DFT results

At the PET-OMAD-S (machine-learned potential) level, Al7Ti3 in C2/m (biaxially strained by -1.2% in the (001) plane) shows an atomic volume of 15.2 Å3/atom.
At the r2SCAN+D3(BJ) level, AlGa7Se5Te3 in P3m1 (biaxially strained by +1.5% in the (0001) plane) shows a CBM effective mass of 0.14 mₑ.
According to PET-OMat-S (machine-learned potential), Co4W in I4/m has an E_form of 0.03 eV per atom.
As measured, SiF4 (I-43m) has a volume of 15.83 Å³/atom (diffraction). According to LDA, tetrafluorosilane (SiF4) in I-43m has an atomic volume of 13.3 Å3/atom.
According to r²SCAN, FeGe2 in I4/mcm (+3% uniaxial strain along [100]) has a net spin moment of 0.61 μB per atom.
As measured, AgInSe2 (I-42d) has a volume of 27.27 Å³/atom (diffraction). According to PET-MAD-S 1.6 (machine-learned potential), silver indium diselenide (AgInSe2) in P4/mmm has an atomic volume of 22.4 Å3/atom.
At the r²SCAN level, FePt8 in I4/mmm shows a net spin moment of 0.64 μB per atom.
According to HSE06, Cs2LiGaF6 in Fm-3m has a calculated Eg (direct) of 8.368 eV.
According to PET-OMat-S (machine-learned potential), CoGe3Pd2Ti3 in Amm2 (biaxially strained by +0.5% in the (001) plane) has an atomic volume of 15.3 Å3/atom.
According to TM, Cu2GeSb2Sr in P-3m1 has a density of states within about 0.2 eV of the Fermi energy of 0.128 states/eV per atom.
According to TM, SnPt2SSe5 in P3m1 (+3% biaxial strain in the (0001) plane) has a density of states within about 0.2 eV of the Fermi energy of 0.138 states/eV per atom.
According to PET-OMat-S (machine-learned potential), AgBi3Na2S8Zr in C2/m has an atomic volume of 24.8 Å3/atom.